HgPbMn₂Te₄ (#12), using the HgPbZn₂Te₄ cell parameters by HSE => magnetic moment 1.2 μB per atom
HfFe₄Zr (#216) by HSE => volume 15 Å³ per atom
Zn₃SnHg₂S₆ (#1) by EV93 => calculated band gap 1.0 eV
ScInAl₂O₆ (#8) by HSE => calculated smallest direct gap 5.032 eV
PtPd₂Au (#123), +2% (001) biaxial strain by r2SCAN+SOC => density of states within about 0.2 eV of the Fermi level 1.226 states/eV per atom, mean Fermi velocity 2.737 10⁵ m/s, mean in-plane stress, positive in tension 2.502 GPa
Sc₂Ag₂Cu₂InGa (#115) by HSE => density of states within about 0.2 eV of the Fermi level 0.280 states/eV per atom, elastic constant C11 166.1 GPa, elastic constant C12 39.32 GPa, elastic constant C13 85.37 GPa, elastic constant C33 122.6 GPa, elastic constant C44 60.88 GPa
MgHg₈ (#139) by r²SCAN => volume 24 Å³ per atom
RbHg₂ScTe₄ (#23), shear strain of +2.25% between the [010] and [100] directions by HSE => electron effective mass 0.52 electron masses
Fe₅Pd (#164) by HSE => magnetic moment 2.5 μB per atom
gamma-GeSe by M06-SX => calculated band gap 0.3 eV; vs experimental value: GeSe (P63mc): optical gap 0.5 eV (nanostructure, doped, 295 K, synchrotron FTIR absorbance)
V2WGe2 (P4/mbm) by r²SCAN => elastic constant C33 265.9 GPa, elastic constant C44 117.3 GPa, Poisson's ratio (Hill average) 0.302, longitudinal speed of sound in a polycrystal 5.695 km/s, transverse speed of sound in a polycrystal 3.033 km/s, elastic Debye temperature 415.7 K
B₄PAsBiSb (#6) by GGA-PBEsol => volume 16 Å³ per atom
TaRhCo₄ (#216) by GGA-PBEsol => density 11.99 g/cm³, mean distance to the nearest neighbour 2.462 Å, lattice constant a 6.603 Å, mean distance from the Rh site to its 16 nearest neighbours 2.767 Å
Rh₄Sb₄SeS₃ (#146), +1.5% (0001) biaxial strain by HSE => lattice constant a 8.725 Å, lattice constant c 10.32 Å, density 7.863 g/cm³, mean distance to the nearest neighbour 2.489 Å, shortest distance from Sb to its first shell of neighbours 2.509 Å, longest distance from Sb to its first shell of neighbours 2.602 Å
Fr₃RbCu₄ (#47), using the Fr₃RbAu₄ cell parameters by PET-MAD-S 1.6 (machine-learned potential) => bulk modulus 13 GPa
CdIn8 (I4/mmm), at 2 GPa by SCAN+rVV10 => density of states within about 0.2 eV of the Fermi level 0.379 states/eV per atom